First-principles data

r²SCAN+D3(BJ)-ATM predicts that Ga2O3 [No. 160] has a cell volume per atom of 10.1 Å³ per atom. In the lab, Ga2O3 (C2/m) shows a volume of 10.44 Å³/atom (273 K, diffraction).
r2SCAN gives SrZnInCd2 [C2] a cell volume per atom of 25.1 Å³ per atom.
r2SCAN gives Sr2Pd [Fm-3m] a cell volume per atom of 34.5 Å³ per atom.
r2SCAN gives HfZrRuN3 [P3m1] a cell volume per atom of 11.0 Å³ per atom.
revPBE0 predicts that ordered In0.25Al0.75P0.5Sb0.5 [No. 5] has a cell volume per atom of 26.0 Å³ per atom.
rev-vdW-DF2 gives AuNb7 [No. 123] (at a pressure of 16 GPa) a cell volume per atom of 16.7 Å³ per atom.
GAM predicts that Se3W [No. 204] has a cell volume per atom of 23.8 Å³ per atom.
SevenNet-0 (machine-learned potential) gives LaNiSb2 [No. 129] ((110) in-plane biaxial strain of -0.5%) a cell volume per atom of 24.4 Å³ per atom.
r2SCAN predicts that Cu2P2Zr [No. 164] (uniaxial strain ∥ [0001]: +1.5%) has a cell volume per atom of 15.5 Å³ per atom.
HISS gives ordered In0.6Ga0.4As0.8Sb0.2 [No. 160] (at a pressure of 1.5 GPa) a cell volume per atom of 26.3 Å³ per atom.
SevenNet-0 (machine-learned potential) gives ordered Cs0.5K0.5S [No. 44] a cell volume per atom of 40.5 Å³ per atom.
HISS gives Al3TaW2 [No. 65] a cell volume per atom of 15.5 Å³ per atom.
PET-MAD-S 1.6 (machine-learned potential) gives MgScTa [I4mm] a cell volume per atom of 20.8 Å³ per atom.
PET-OMAD-S+D3(BJ) (machine-learned potential) predicts that Au2Br2Cl2Hg [No. 5] has a cell volume per atom of 24.8 Å³ per atom.
rVV10 gives ordered SiS0.5Se1.5 [No. 8] a cell volume per atom of 27.3 Å³ per atom.
MACE-MPA-0 (machine-learned potential) predicts that Cl6K2RbSc [No. 148] (uniaxial strain ∥ [11-20]: +1%) has a cell volume per atom of 33.4 Å³ per atom.
PET-OMAD-S (machine-learned potential) predicts that CrB-type GeY ((001) in-plane biaxial strain of +1.6%) has a cell volume per atom of 22.5 Å³ per atom.
r2SCAN gives SrMgZn2Si2 [P-3m1] a cell volume per atom of 20.2 Å³ per atom.
PET-OMAD-S (machine-learned potential) predicts that AgCaSb [No. 186] has a cell volume per atom of 24.0 Å³ per atom. Experimentally, AgCaSb (Pnma) has a volume of 24.75 Å³/atom (diffraction).
Stillinger-Weber (force field) gives ordered Cd0.6Hg0.4S0.8Te0.2 [No. 44] ((100) in-plane biaxial strain of -1.5%) a cell volume per atom of 26.0 Å³ per atom.
HISS predicts that Cu2HgS3SnTe [No. 8] has a cell volume per atom of 23.3 Å³ per atom.
SG4 gives IrPtSn4 [No. 123] ((001) in-plane biaxial strain of -0.8%) a cell volume per atom of 21.5 Å³ per atom.
PBEsol gives ordered HgS0.2Se0.2Te0.6 [No. 160] a cell volume per atom of 31.5 Å³ per atom.
r²SCAN+rVV10+SOC predicts that Ag2PbGeCl6 [R3] has a cell volume per atom of 26.4 Å³ per atom.